Formula  Symmetry  System  Theory  Remark  Result  expt.
α-quartz SiO2  P3221  neutral O vacancy  r2SCAN+U  -  change in total supercell magnetisation on introducing a vacancy 0.00 μ_B  -
Cu₅Ni₅Y₂  Pmmm, orthorhombic  -  DFT-r2SCAN  43% if the elements aren't told apart  proportion of the equilibrium particle surface occupied by the dominant facet type 30 %  -
CaPtIn  Pnma  (010) surface  DFT-r2SCAN  on (010), O next to Ca, H to Ca and Pt  activation barrier E_a for H₂O(ads) dissociation calculated with the r2SCAN functional 0.11 eV; E_TS for H₂O dissociation in r2SCAN -0.859 eV  -
In₂MgN₂  R3̄m, rhombohedral  Ni in an interstitial position (Niᵢ)  r2SCAN, against HSE06's band edges  -  donor depth below E_c 0.52 eV; min(E_T − E_V, E_C − E_T) for the deepest defect level 0.52 eV  -
Fe₄Zr₃Si₄ (015)  Immm, orthorhombic  -  DFT-r2SCAN  -  surface energy 2.08 J/m^2  -
Pt₂ZrSi₂ (112)  I4/mmm, tetragonal  -  DFT-r2SCAN  -  E_vac − E_F 4.69 eV  -
InLa₄Sb₂ (310)  I4̄2d, tetragonal  -  r2SCAN+rVV10  -  surface energy 1.00 J/m^2  -
Zr3NiC  Cmcm  (011) surface  the study of adsorption in HSE06+D4 (starting from r2SCAN's structures)  -  HSE06-D4 E_ad of H -1.33 eV; OH adsorption energy (HSE06+D4) -2.59 eV; HSE06+D4 adsorption energy difference ΔE_H* − ΔE_OH* 1.26 eV  -
MoHf₃C₄  R3̄m, rhombohedral  F in an interstitial position (Fᵢ)  DFT-r2SCAN  with one C atom pushed out of its site  relaxation volume Ω_rel of an interstitial fluorine atom 16.6 Å^3  -
Hf5PdSb3  P63/mcm  -  DFT-r2SCAN  -  cell volume per atom 20.5 Å³ per atom  -
V₂MnBaLi₂O₈  P3̄, trigonal  neutral vanadium vacancy defect (Va_V)  r2SCAN+U  -  change in total supercell magnetisation on introducing a vacancy 1 μ_B  -
Hf₂MgN₃  Pnma, orthorhombic  -  DFT-r2SCAN  -  E_surf for the lowest-energy termination of the most easily formed face in the N-rich limit 1.51 J/m^2  -
VCu₂RbS₄  Ama2, orthorhombic  -  DFT-r2SCAN  -  bulk modulus K 25 GPa  -
CrAl₃Zn₂O₈  R3̄m, rhombohedral  neutral O vacancy defect (Vac_O)  DFT-r2SCAN  -  change in total supercell magnetisation on introducing a vacancy 0.00 μ_B  -
CuSm₂CsSe₄  Cmcm, orthorhombic  gap: HSE06, wavelength: 589, thickness: 500  an independent-particle absorption spectrum (r2SCAN, shifted to HSE06's gap)  4f levels left out  calculated absorption onset relative to the band gap 1.23 eV; index of refraction at 589 nm 2.72; birefringence at 589 nm 0.214  -
Ru₃NbTa₂ (011)  Pmma, orthorhombic  -  DFT-r2SCAN  -  E_vac − E_F 4.01 eV  -
InPd₂Sr₂  C2/c, monoclinic  -  r2SCAN+rVV10  -  bulk modulus K 58 GPa  -
GdV2O4  Pnma  -  r2SCAN+rVV10  -  magnetic moment per atom 0.00 μB per atom  -
thallous chloride  Cmcm, orthorhombic  -  G0W0@r2SCAN  -  calculated E_g^G₀W₀ 4.08 eV  TlCl (Pm-3m): band gap 3.2 eV (single crystal, luminescence excitation spectra)
Ni₇Cr₃  C2/m, monoclinic  -  DFT-r2SCAN  -  maximum atomic magnetic moment μ_max 2.54 μ_B; volume magnetization μ_0M 0.00 T; magnitude of the spin polarization at the Fermi level 0.00 %; energy of the lowest non-ferromagnetic order relative to the ferromagnetic state -139 meV per magnetic atom  -
GdInO3  Ibca  -  DFT-r2SCAN  -  magnetic moment per atom 0.00 μB per atom  -
Cu8Al7NbO16  R-3m  -  B3LYP  -  calculated band gap 1.67 eV  -
InRhO3  P21/c  -  DFT-r2SCAN  -  calculated density 8.01 g/cm^3; energy relative to competing phases 16 meV per atom; cohesive energy per atom 4.61 eV per atom  -
GeSb₂Se₄  R3̄m, rhombohedral  -  r2SCAN+rVV10  -  calculated E_g^dir 0.26 eV  -
KCr3S5  C2/m  -  r2SCAN+rVV10  -  bulk modulus K 62 GPa  -
TiNbTc2  Fm-3m  (311) surface  DFT-r2SCAN  -  surface energy 3.12 J/m^2  -
Co₇PbB₁₆O₃₂  C2, monoclinic  -  r2SCAN+U  -  bulk modulus K 151 GPa  -
CuHfSiAs  P4/nmm, tetragonal  -  DFT-r2SCAN  -  cell volume per atom 15.8 Å³ per atom  -
TcTi₁₅S₃₂  Cm, monoclinic  -  DFT-r2SCAN  -  cell volume per atom 19.7 Å³ per atom  -
CeLiO₂  P2₁/c, monoclinic  -  DFT-r2SCAN  -  heat of formation -3.02 eV per atom  -
ZnBa₄O  Cmcm, orthorhombic  -  DFT-r2SCAN  -  cell volume per atom 44.9 Å³ per atom  -
beta-Ta₃Ge  -  -  r2SCAN+rVV10  -  calculated band gap 0.00 eV  Ta3Ge (phase not stated): band gap 0 eV (a metal, no gap)